When Cs₃HTe₂ in P2₁/c is calculated with DFT-HSE06, the calculated E_gap is 2.67 eV.
When chalcopyrite magnesium silicon arsenide is calculated with DFT-r2SCAN, the calculated E_gap is 1.53 eV. As measured, it has a band gap of 1.83 eV.
When Cs₂CaTe₂ in Ibam is calculated with HSEsol, the calculated E_gap is 2.95 eV.
We ran DFT-HSE06 on lorándite TlAsS₂ and found that its calculated E_gap is 2.18 eV. When it is measured, the band gap is 1.8 eV (lorandite).
When K₂PuO₄ in I4/mmm is calculated with DFT-r2SCAN, the calculated E_gap is 0.54 eV.
When Sr₅Al₃F₁₉ in I4/m is calculated with DFT-r2SCAN, the calculated E_gap is 7.94 eV.
We ran DFT-r2SCAN on CaZrV2O8 in I-4 and found that its calculated E_gap is 2.63 eV.
When half-Heusler TiPdSn is calculated with r²SCAN+rVV10, the calculated E_gap is 0.55 eV.